| formula | space group | system | method | remark | result | lab value |
|---|---|---|---|---|---|---|
| BaFBr | P4/nmm | cell parameters taken from BaFCl | PBE0 | - | calculated lowest direct bandgap 6.581 eV | unstrained BaFBr (P4/nmm): optical gap 7.6 eV (excitation spectrum threshold) |
| PtIn2GeO6 | R3 | +3.6% uniaxial strain along [0001], other dimensions held | HISS+SOC | doubtful: the cell isn't fully relaxed | calculated lowest direct bandgap 1.120 eV; uniaxial stress σ (positive in tension) 16.40 GPa | - |